First-principles data

tetragonal strontium molybdate(VI) by PBE+D3 => V/N 14.7 A^3/atom; vs experimental value: volume = 14.64 Å³/atom (298 K, diffraction)